Calculated properties

* cubic Cd4TeS3 (P-43m, #215): DFT (r2SCAN) directionally averaged lattice thermal conductivity κ_L at 300 K 5.980 W/(m K), mean κ_lat of the monoisotopic crystal at T = 300 K 6.108 W/(m K)
* rhombohedral Ca2AsPS6 (R3, #146), -1% biaxial strain in the (0001) plane: MACE-MPA-0+D3(BJ) (machine-learned potential) lowest zone-center optical phonon frequency (negative if imaginary) 58.18 cm^-1
* tetragonal HfTiO4 (I4_1md, #109), +3.6% uniaxial strain along [001]: DFT (PBEsol) calculated bandgap 2.3 eV [lab value: HfTiO4 (orthorhombic, Pbcn): optical gap = 3.42 eV (film, annealed, indirect allowed transition, XPS Hf:Ti 0.38:0.62, optical absorption)]
* monoclinic Au2HgSiS3Te (Cm, #8): DFT (PBEsol) (remark: doubtful: it relaxed to a cell whose proportions differ from the given one's by over 8%) cell volume per atom 24 Å³/atom
* rhombohedral Sn2HfSiO6 (R3, #146), -3% biaxial strain in the (0001) plane: GW (G₀W₀@HSE06) calculated bandgap 3.3 eV
* tetragonal SrSc3Zn2 (P4/mmm, #123): revTPSS density of states N(E) averaged over approximately E_F ± 0.2 eV 1.327 states/eV per atom
* NaHClBr (Cm), +1.5% biaxial strain in the (100) plane: DFT-LDA calculated bandgap 4.2 eV
* V7Re (I4/mmm): DFT (PBEsol) calculated bandgap 0.0 eV
* SrH2PbO2Cl2 (Cm): DFT (PBEsol) S-wave velocity of the polycrystalline material 1.543 km s⁻¹, Debye temperature from elastic constants 199.6 K
* cubic Cu7Ge (Fm-3m, #225), +1.5% shear strain between [110] and [001]: HISS+SOC density of states N(E) averaged over approximately E_F ± 0.2 eV 0.220 states/eV per atom, strain energy per atom 0.719 meV per atom, shearing stress 1.263 GPa
* hexagonal Mg2ZnO3 (P-6m2, #187), +2% biaxial strain in the (0001) plane: PET-OMAD-S (machine-learned potential) directionally averaged lattice thermal conductivity κ_L at 300 K 20.72 W/(m K), basal-plane (⊥ c) lattice thermal conductivity at T = 300 K 17.60 W/(m K), c-axis component of the lattice thermal conductivity tensor at 300 K 26.96 W/(m K), mean κ_lat of the monoisotopic crystal at T = 300 K 21.24 W/(m K)
* monoclinic TaNO (C2/m, #12), -1.2% biaxial strain in the (100) plane: DFT (r2SCAN) (remark: without LO-TO splitting) highest optical phonon frequency at Γ 971 cm^-1 [lab value: unstrained TaNO (P21/c): highest zone-centre phonon = 835 cm⁻¹ (powder, Raman at ambient conditions)]
* orthorhombic Ti2Ga (Immm, #71): DFT (PBEsol) formation energy -0.4 eV/atom [lab value: Ti2Ga (P63/mmc): formation enthalpy = -117 kJ/mol (powder, 298 K, direct synthesis calorimetry)]
* orthorhombic TaCu2 (Fmmm, #69): hybrid DFT (HSE06) cell volume per atom 14 Å³/atom
* hexagonal YAlGa (P-6m2, #187): PET-OMat-S (machine-learned potential) (remark: without LO-TO splitting) highest optical phonon frequency at Γ 318 cm^-1
* CsPbI3 (I4/mcm): PBEsol+D3 calculated bandgap 1.5 eV
* LaHgHfAs3 (P21/m): optB88-vdW cell volume per atom 24 Å³/atom
* tetragonal TaGa2Al3 (P-4m2, #115): DFT (r2SCAN) density of states N(E) averaged over approximately E_F ± 0.4 eV 0.397 states/eV per atom
* tetragonal HfAu2Mg (P4/mmm, #123): hybrid DFT (HSE06) lowest zone-center optical phonon frequency (negative if imaginary) 64.63 cm^-1
* trigonal HfNbSe2Te2 (P-3m1, #164): r2SCAN+D3(BJ) density of states N(E) averaged over approximately E_F ± 0.2 eV 0.546 states/eV per atom
* orthorhombic Hf3ZrCN3 (Pmm2, #25): DFT (PBEsol) Hill shear modulus 178.8 GPa, Hill-averaged Young's modulus 439.8 GPa, Hill-averaged Poisson ratio 0.229, polycrystalline longitudinal sound velocity 6.502 km s⁻¹, S-wave velocity of the polycrystalline material 3.853 km s⁻¹, Debye temperature from elastic constants 559.2 K
* tetragonal CaCuSn (P4/nmm, #129): DFT-LDA formation energy -0.5 eV/atom
* orthorhombic Ta4CuIrAl4 (Amm2, #38): PET-OMat-S (machine-learned potential) Hill shear modulus 66.84 GPa, Hill-averaged Young's modulus 176.8 GPa, Hill-averaged Poisson ratio 0.322, polycrystalline longitudinal sound velocity 4.738 km s⁻¹, S-wave velocity of the polycrystalline material 2.426 km s⁻¹, Debye temperature from elastic constants 321.8 K
* triclinic In2Ga3AlP2As4 (P1, #1): rSCAN (remark: doubtful: it includes the strain energy of another functional's geometry) formation energy -0.4 eV/atom
* Ca2Rh2Mg (Immm): DFT (r2SCAN) cell volume per atom 21 Å³/atom
* WZr3Se4Te4 (P3m1): r2SCAN+rVV10 volumetric mass density 6.628 g/cm^3, mean distance to the closest neighbouring atom 2.770 Å, cell parameter a 3.683 Å, lattice constant c 27.38 Å, mean distance between the zirconium site and the 6 closest atoms 2.816 Å
* hexagonal Ni2SnSb (P-6m2, #187): DFT-LDA cell volume per atom 16 Å³/atom
* tetragonal Mg6Zn2N (P4/mmm, #123): DFT (PBEsol) formation energy -0.2 eV/atom
* trigonal SrCd2H6 (P-31m, #162): AFQMC atomisation energy per atom 1.961 eV/atom
* orthorhombic VCo (Cmmm, #65): MACE-MPA-0 (machine-learned potential) highest phonon frequency at q = 0 for the cell used in the calculation 239.0 cm^-1
* monoclinic AsNO (Cc, #9), on the lattice of PNO: DFT (PBEsol) (remark: without LO-TO splitting) highest optical phonon frequency at Γ 961 cm^-1
* Sn2TaSb3O12 (P1): hybrid DFT (HSE06) formation energy -1.6 eV/atom